Computed values

## ordered Sc0.5In0.5N in #166, In-site Ti, biaxial ε∥ = +1.6% in (0001) ({111} in cubic indices), 14.3% Ti
HSE06 results
remark: doubtful
net μ_spin per cell: 1 μ_B
highest spin moment of any atom: 0.510 μ_B

## Zr3Mo3Si2 in #155, -2% biaxial epitaxial strain on (0001), i.e. {111} referred to the cubic parent cell
GGA-PBEsol results
a: 7.100 Å
unit-cell parameter c: 8.925 Å

## Zn2NCl in #160
PET-OMAD-S+D3(BJ) (machine-learned potential) results
cell volume per atom: 15.7 Å^3/atom

## FeSb2 in Pnnm, (110) surface, 8.6 Å film
GGA-PBEsol results
remark: doubtful
electronic DOS in a window of about ±0.2 eV centered on the Fermi energy: 1.037 states/eV per atom

## ordered Hf0.5Zr0.5O2 in #4
GGA-PBE results
calculated minimum direct band gap: 3.800 eV

## PAsO4 in Pnma, Ge substituting for P, 1 in 8
r2SCAN+D3(BJ) results
energy of substitution: 4.63 eV

## MgZnGe2O4 in #6
LDA results
remark: doubtful: it includes the strain energy of another functional's geometry
formation energy: -1.67 eV/atom

## Au2Cu(0001) surface in #164, 6.7-Å-thick slab
WC results
remark: doubtful
electronic DOS in a window of about ±0.2 eV centered on the Fermi energy: 0.332 states/eV per atom

## titanium disulfide (TiS2) in #164, 2D sheet, 5-layer
PBE+D2 results
electronic DOS in a window of about ±0.2 eV centered on the Fermi energy: 0.167 states/eV per atom

## Mg2SnSiO6 in #146
GGA-PBE results
calculated widest DOS gap near the Fermi level EF: 3.424 eV
calculated HOMO-LUMO energy gap ΔEHL: 3.424 eV

## Nb2WCN2(11-20) surface in #156, 7.4-Å-thick slab
GGA-PBE results
electronic DOS in a window of about ±0.2 eV centered on the Fermi energy: 0.565 states/eV per atom

## TiNbAl6 in Cmmm, neutral Al vacancy (site 2 of 3), 48-atom cell, from the pure elements
PET-MAD-S 1.6 (machine-learned potential) results
defect formation energy: 2.36 eV

## vulcanite CuTe in Pmmn
LDA results
cell volume per atom: 22.1 Å^3/atom
expt.: volume 22.45 Å³/atom (diffraction)

## SnPbSi4Ge6(010) surface in #8, 6.1-Å-thick slab
GGA-PBE results
WF: 4.53 eV

## Cd3Hg2S2Te3 in #8
SevenNet-0 (machine-learned potential) results
formation energy: -0.36 eV/atom

## chalcopyrite copper indium diselenide, In-site Sn, 1 in every 8 substituted
GGA-PBE results
remark: doubtful: it includes the strain energy of another functional's geometry
energy of substitution: 0.93 eV

## 2H-BaMnO3 in P63/mmc
GGA-PBEsol results
remark: not the ground state
total magnetic moment per atom: 0.60 μ_B/atom

## Li2TaNbO6 in R3, Zn substituting for Li (site 1 of 2), 1 in 8
GGA-PBEsol results
energy of substitution: 2.95 eV

## ordered Sb2Se1.5Te1.5 in #2, neutral Se-site vacancy (3-fold site), cell size N_atoms = 30
GGA-PBEsol results
calculated HOMO-LUMO energy gap ΔEHL: 0.172 eV

## In3Al3As5P in #8
r²SCAN results
ρ: 4.596 g cm⁻³
average nearest-neighbor distance: 2.478 Å
a: 21.48 Å
unit cell dimension b: 4.120 Å
unit-cell parameter c: 6.784 Å
angle between the a and c axes of the conventional cell: 90.03 °

## MnP-type platinum silicide(001) surface, 12.0-Å-thick slab
LDA (VWN) results
electronic DOS in a window of about ±0.2 eV centered on the Fermi energy: 0.306 states/eV per atom

## Nb3AsP2 in Imm2, (010) surface, 10.1 Å film
GGA-PBE results
electronic DOS in a window of about ±0.2 eV centered on the Fermi energy: 0.595 states/eV per atom

## zinc tungstate (ZnWO4) in #13, neutral W-site vacancy, cell size N_atoms = 24
PBEsol+U results
net μ_spin per cell: 6 μ_B
highest spin moment of any atom: 1.044 μ_B

## ordered Si0.5Sn0.5 in #156, Si-site Al (site 2 of 4), x_Al = 25%
BLYP results
electronic DOS in a window of about ±0.4 eV centered on the Fermi energy: 0.245 states/eV per atom

## MgInAlO4(11-20) surface in #160, 4.9-Å-thick slab
GGA-PBEsol results
electron affinity: 3.92 eV

## CdZn2O3(010) surface in #44, 15.0-Å-thick slab
GGA-PBEsol results
surface energy γ: 0.97 J/m²

## SnPtSe4 in #74
GGA-PBE results
remark: without LO-TO splitting
highest-frequency Γ mode without LO–TO splitting: 220 1/cm

## Li2AgSn2, (001)-oriented film, thickness: approx. 10 Å, indexing: ordered cell
LDA results
calculated band gap: 0.00 eV

## TaWTe4 in #187, -3% biaxial strain in the (0001) plane
LDA results
remark: doubtful
electronic DOS in a window of about ±0.4 eV centered on the Fermi energy: 0.476 states/eV per atom

## ordered Ge0.25Si0.75 in #160
PBE0 results
calculated widest DOS gap near the Fermi level EF: 1.915 eV
calculated HOMO-LUMO energy gap ΔEHL: 1.915 eV

## InAlPSb(11-20) surface in #160, 6.4-Å-thick slab
HSE06@PBE results
calculated band gap: 0.99 eV

## HfPtS4 in P2/m, sheet, 2 layers
r2SCAN+D3(BJ) results
remark: doubtful: the cells may differ in a second way, such as a distortion that only some of them made, so their differences needn't come from the stated change
electron affinity: 5.23 eV